Simulation summary

Calculations on HfSn2GeO8 (Pmmm) with DFT (r2SCAN) yield a mean atomic volume of 11.6 Å^3/atom. With GFN1-xTB (tight binding), we obtain for ordered Si₀.₅Ge₀.₅ (Imm2) (uniaxial strain ∥ [100]: +1.6%) a mean atomic volume of 23.3 Å^3/atom. Calculations on TaVRe (Imma) (uniaxial strain ∥ [001]: -1%) with DFT (PBEsol) yield a mean atomic volume of 15.3 Å^3/atom. Calculations on ordered Zn₀.₅Hg₀.₅S (P4̄m2) (uniaxial strain ∥ [100]: -0.75%) with SevenNet-0 (machine-learned potential) yield a mean atomic volume of 23.4 Å^3/atom. With DFT (r2SCAN), we obtain for ordered Si₀.₆₂₅Ge₀.₃₇₅ (P4̄3m) (P = 1.5 GPa) a mean atomic volume of 20.7 Å^3/atom. Calculations on CaBeS₄ (P2₁/c) with PET-MAD-S 1.6 (machine-learned potential) yield a mean atomic volume of 18.7 Å^3/atom. In experiments on YCl3 (C2/m), the volume is 31.05 Å³/atom (diffraction). With DFT (r2SCAN), we obtain for YCl₃ (P6₃/m) a mean atomic volume of 24.1 Å^3/atom. With PET-MAD-S 1.6 (machine-learned potential), we obtain for ordered Zn₀.₅Cd₀.₅S (P4/mmm) a mean atomic volume of 18.4 Å^3/atom.